DFT results

When neutral antisite B on the N sublattice in BNTi2 (space group Cmcm) (simulation box of 32 atoms) is calculated with N12, the density of states within about 0.4 eV of the Fermi level is 0.372 states/eV per atom.
When a neutral vacancy on the Sr sublattice in Ga3Ge2PtSr3 (space group P31m) (27-atom supercell, referenced to the pure elements) is calculated with r2SCAN, the formation energy is 2.89 eV.
When Eu2PBr (space group R-3m) is calculated with r2SCAN, the density of states within about 0.2 eV of the Fermi level is 1.910 states/eV per atom, the mean Fermi velocity is 0.505 10⁵ m/s, the spin polarisation near the Fermi level is 96.78 % and the largest spin moment on one atom is 6.520 μB.
We ran r2SCAN on AlO4W (space group Cmmm) and found that its formation energy is -2.66 eV/atom.
When a neutral vacancy on the Se sublattice (site 1 of 2) in Pb8Se3Te5 (space group P-4m2) (32-atom supercell, referenced to the pure elements) is calculated with HSE06 (remark: doubtful: it includes the strain energy of another functional's geometry), the formation energy is 2.60 eV.
When AgCu4Al2 (space group I4/mmm) is calculated with r2SCAN, the formation energy is -0.15 eV/atom.
When MgPb2S3 (space group Immm) is calculated with PBEsol, the elastic Debye temperature is 254.6 K.
When Fe12Ga3Ge (space group Imm2) is calculated with r2SCAN, the density of states within about 0.4 eV of the Fermi level is 0.569 states/eV per atom, the spin polarisation near the Fermi level is -35.14 % and the largest spin moment on one atom is 2.527 μB.
Measurements on bulk InNi3 (P63/mmc) find a band gap of 0 eV (a metal, no gap). When the (311) surface plane of L12 InNi3 (4.4 Å thick film) is calculated with HSE06, the theoretical band gap is 0.00 eV.
When the (11-20) surface plane of Al2CaPt (space group R3m) (6.5 Å thick film) is calculated with HSE06 (remark: doubtful: it includes the strain energy of another functional's geometry), the surface energy is 1.22 J/m2.
When a neutral vacancy on the S sublattice (site 8 of 8) in HgMg2S8Zn5 (space group P3m1) (64-atom supercell, referenced to the pure elements) is calculated with MACE-MPA-0 (machine-learned potential), the formation energy is 4.07 eV.
We ran LDA on Ag3Cu2 (space group R-3m) (remark: doubtful: it includes the strain energy of another functional's geometry) and found that its formation energy is 0.13 eV/atom.
We ran HSE06 on Ba2Sr2Ir2O9 (space group P-3m1) and found that its largest spin moment on one atom is 1.170 μB.
When AgF4Rh (space group C2/c) is calculated with TPSSh, the theoretical widest gap near the Fermi level is 2.414 eV and the theoretical gap between filled and empty levels is 2.414 eV.
When substitutional Ge on the P site in Au3KNa2P2 (space group R-3m) (on 1 of 16 sublattice sites) is calculated with r2SCAN, the lattice constant a is 5.841 Å, the lattice constant c is 18.92 Å, the mean distance from the doped site to its 3 nearest neighbours is 2.522 Å and the change in volume per atom is -0.560 %.
When neutral antisite Se on the Sc sublattice in BiScSe4Tl2 (space group P2/m) (simulation box of 32 atoms) is calculated with r2SCAN, the theoretical gap between filled and empty levels is 0.000 eV.
We ran PBEsol on Ba2Pt6SiAs (space group R-3m) (remark: without LO-TO splitting) and found that its highest zone-center phonon is 439 cm-1.
When the (110) surface plane of rutile magnesium fluoride (space group P42/mnm) (13.1 Å thick film) is calculated with TM (remark: doubtful: it includes the strain energy of another functional's geometry), the surface energy is 0.84 J/m2.
We ran MS2 on a neutral Al-on-Pt antisite in PtNiAl2 (space group I-4m2) (36-atom cell) and found that its density of states within about 0.4 eV of the Fermi level is 0.224 states/eV per atom.
We ran HISS on the (001) surface of Pd8AuIn2 (space group C2/m) (12.1 Å film) and found that its theoretical band gap is 0.00 eV.
When an ultrathin sheet of S2Sb2Se is calculated with LDA, the electron affinity is 4.63 eV.
We ran PET-OMat-S (machine-learned potential) on the (101) surface plane of Al3CoPd2 (space group P4/mmm) (11.1 Å thick film) and found that its surface energy is 1.68 J/m2.
When Cu substituting for Pt in HfPtNi4 (space group F-43m) (1 in 4) is calculated with PBEsol+SOC, the density of states within about 0.4 eV of the Fermi level is 1.058 states/eV per atom.
We ran r2SCAN on the (11-20) surface of Ag3Cu2Al3 (space group P3m1) (4.3 Å film) and found that its mean distance to the nearest neighbour is 2.553 Å, its distance between the film's outermost nuclei is 2.931 Å and its shortest distance between two atoms is 2.302 Å.
We ran LDA+U on substitutional Mn on the Sc site (site 1 of 2) in O5Sc2Ti (space group Cmc21) (on 1 of 12 sublattice sites) and found that its net spin moment of the cell is 4 μB and its largest spin moment on one atom is 3.743 μB.
When substitutional Al on the Ge site in a sheet of germanium selenide (3.7% Al doping) is calculated with HISS, the theoretical widest gap near the Fermi level is 2.044 eV, the theoretical gap between filled and empty levels is 2.044 eV, the net spin moment of the cell is 1 μB and the largest spin moment on one atom is 0.257 μB.
When BaSe3Ta (space group P63/mmc) is calculated with PBEsol, the volume is 25.4 Å³/atom.
We ran PBEsol on AlPtY4Zn2 (space group R-3m) and found that its elastic constant C33 is 153.4 GPa, its elastic constant C44 is 37.26 GPa, its Poisson's ratio (Hill average) is 0.293, its longitudinal speed of sound in a polycrystal is 4.358 km/s, its transverse speed of sound in a polycrystal is 2.357 km/s and its elastic Debye temperature is 281.1 K.
We ran r2SCAN+D3(BJ) on the (11-20) surface plane of C2N2NbZr3 (space group P-6m2) (7.9 Å thick film) and found that its theoretical band gap is 0.00 eV.
We ran HSEsol+SOC on the (110) surface plane of GaIr2W (space group P4/mmm) (4.0 Å thick film) and found that its theoretical band gap is 0.00 eV.
We ran HSE06 on the (100) surface of Zn2AlNO2 (space group Cmc21) (4.7 Å film) and found that its mean distance to the nearest neighbour is 1.852 Å, its distance between the film's outermost nuclei is 2.892 Å and its shortest distance between two atoms is 1.810 Å.
When the (001) surface plane of Mo8TaTi3 (space group Immm) (14.3 Å thick film) is calculated with r2SCAN+SOC, the theoretical band gap is 0.00 eV.